| Formula | Symmetry | Case | Theory | Remark | Result | experiment |
|---|---|---|---|---|---|---|
| TlInAsI | Fmmm | - | DFT (LDA) | without LO-TO splitting | highest phonon wavenumber at q = 0 (without LO–TO splitting) 211 cm^-1 | - |
| RuCo$_3$GeSi$_3$ | No. 146 | - | PET-OMat-S (machine-learned potential) | - | ΔE$_f$ -0.49 eV per atom | - |
| cadmium pyroborate | No. 2 | - | PBE+D3 | - | effective mass of electrons 0.44 mₑ | - |
| ordered Sn$_{0.5}$Ge$_{0.5}$ | No. 194 | - | revTPSS | doubtful: it relaxed to a cell whose proportions differ from the given one's by over 8% | V/N 23.3 Å^3/atom | - |
| lutetium orthotantalate | No. 115 | - | DFT-PBE | doubtful: it includes the strain energy of another functional's geometry | ΔE$_f$ -2.95 eV per atom | - |
| Au$_2$Na | No. 227 | - | DFT-PBE | - | V/N 20.8 Å^3/atom | volume 20.16 Å³/atom (diffraction) |
| Zn$_3$PAs | No. 25 | - | DFT-PBEsol | - | V/N 18.7 Å^3/atom | - |
| KTiPCl | R3m | - | PET-OMat-S (machine-learned potential) | - | V/N 23.3 Å^3/atom | - |
| LiTaTeO$_6$ | No. 74 | - | MACE-MPA-0 (machine-learned potential) | - | frequency of the lowest Γ-point optical mode (negative values denote imaginary frequencies) -268.4 cm^-1 | - |
| Cd5Zn3S7Se | P3m1 | - | DFT (LDA) | - | calculated band gap 0.43 eV | - |
| CdZnSn2O6 | R3 | -2.25% biaxial strain in the (10-10) plane, other dimensions held | DFT-PBE | - | calculated band gap 1.41 eV | - |
| Ta$_2$CrB$_2$ | No. 127 | - | DFT-PBE | - | maximum site-projected spin moment 0.000 μ_B | - |